First-principles data

- zinc-blende mercuric selenide, -2.4% biaxial strain in the (111) plane: DFT-LDA V/N 27.4 A^3/atom [measured: unstrained HgSe (F-43m): volume 28.07 Å³/atom (diffraction)]
- tin(IV) sulfide (SnS2) (#137): PET-MAD-S 1.6+D3(BJ) (machine-learned potential) V/N 25.6 A^3/atom
- LaDyAl2O6 (#155): SevenNet-0 (machine-learned potential) V/N 10.8 A^3/atom
- cubic perovskite lead metastannate: MS2 V/N 13.4 A^3/atom [measured: PbSnO3 (Fd-3m): volume 15.39 Å³/atom (diffraction)]